compound	symmetry	theory	magnetic moment [μB/atom]	measured
KCuF5	Immm	r²SCAN	0.0	-
barium ytterbium nickel oxide BaYb2NiO5	Immm	r²SCAN+U	0.0	-
Cu(AsF6)F	Imma	r²SCAN	0.0	-
calcium titanium oxide Ca4Ti4O11	Pm	r²SCAN+U	0.0	-
copper manganese chromium selenide CuMnCr4Se8	F-43m	r²SCAN	1.1	-
double perovskite NaLa2RuO6	-	r²SCAN	0.0	-
Mn2PS6	P-31m	r²SCAN+rVV10	0.0	-
AuSb2F12	P-1	r²SCAN+rVV10	0.0	-
orthorhombic gadolinium fluoride	-	r²SCAN	1.8	saturation moment per atom 1.75 μB (powder, 2 K, VSM magnetometry)
rubidium sodium molybdenum fluoride Rb2NaMoF6	Fm-3m	r²SCAN+U	0.3	-
manganese vanadium oxide MnV2O5	Cmcm	r²SCAN+U	0.0	-
magnesium manganese titanium oxide MgMnTi2O6	R3	r²SCAN+U	0.0	-